Calculated properties

Q: What does GGA-PBE give for HfSnSi2O8 (space group I-4m2)?
A: The CBM effective mass is 0.41 mₑ.

Q: What does MACE-MPA-0 (machine-learned potential) give for Ni3Fe2 (space group R-3m, rhombohedral) (remark: without LO-TO splitting)?
A: The maximum zone-center phonon frequency (no LO-TO splitting) is 269 1/cm.

Q: What does PET-OMat-S (machine-learned potential) give for the neutral point defect Vac_Al (site 5 of 5) in Al5N2PAs2 (space group R3m, rhombohedral) (30 atoms per supercell, pure elements as reference)?
A: The formation enthalpy is 2.53 eV.

Q: What does r²SCAN give for rock-salt ZnTe (space group Fm-3m, cubic)?
A: The N(E) within ~0.4 eV of E_F is 0.367 states/eV per atom.

Q: What does HSE06 give for a Li2HOI(0 0 1) slab (space group Pnma, orthorhombic) (slab thickness = 13.2 Å)?
A: The CBM depth below vacuum is 1.75 eV.

Task: estimate the GGA-PBE result for a ZnPtCa2(0 1 0) slab (space group Amm2, orthorhombic) (slab thickness = 8.4 Å).
Answer: calculated band gap 0.00 eV

Task: estimate the PET-OMat-S+D3(BJ) (machine-learned potential) result for InBi2SbTeSe5 (space group Cm, monoclinic).
Answer: VRH shear modulus G 16.72 GPa, VRH Young's modulus 43.18 GPa, highest zone-center phonon frequency of the computed cell 185.5 1/cm, mixing energy relative to Bi2InSbTe6 and Bi2InSbSe6 in the Cm structure 5.115 meV atom⁻¹ and Hill-averaged Poisson ratio 0.291

Task: estimate the r²SCAN+D3(BJ) result for SiGe5N8 (space group I-4) (remark: doubtful: it includes the strain energy of another functional's geometry).
Answer: ΔH_f -0.34 eV atom⁻¹

Q: What does PW91 give for a wurtzite AlN(10-10) slab (space group P63mc, hexagonal) (slab thickness = 8.1 Å)?
A: The ionization potential is 5.68 eV.
Measurements on AlN (P63mc) find an ionisation energy of 9.5 eV (air-exposed epitaxial film, unchanged after sputter and anneal, synchrotron ARUPS).

Task: estimate the LDA result for the neutral point defect Vac_Mo in molybdenite (MoS2) (space group P63/mmc, hexagonal) (24-atom supercell, S-rich conditions) (remark: doubtful: it includes the strain energy of another functional's geometry).
Answer: formation enthalpy 3.91 eV

Task: estimate the GGA-PBEsol result for a BiMn(10-10) slab (space group P63/mmc, hexagonal) (slab thickness = 11.0 Å).
Answer: mean NN distance 2.767 Å, z_max − z_min of the slab's atomic positions 9.687 Å and closest atom–atom distance 2.714 Å

Q: What does GGA-PBEsol give for TiHf3C2N2 (space group R3m, rhombohedral)?
A: The ΔH_f is -1.52 eV atom⁻¹.

Task: estimate the GGA-PBE result for Hf2SrBaO6 (space group I-42m, tetragonal).
Answer: CBM effective mass 0.62 mₑ

Task: estimate the GGA-PBEsol result for TaGaSr2O6 (space group I4/m, tetragonal).
Answer: volume 12.2 A^3/atom
Experimentally, TaGaSr2O6 (I4/m) has a volume of 12.27 Å³/atom (298 K, diffraction).

Task: estimate the MS2 result for a CdMgSSe(11-20) slab (space group P3m1, trigonal) (slab thickness = 8.3 Å).
Answer: CBM depth below vacuum 3.65 eV

Q: What does LDA give for the (110) surface of Pd (space group Fm-3m) (13.9 Å film)?
A: The N(E) within ~0.2 eV of E_F is 2.381 states/eV per atom.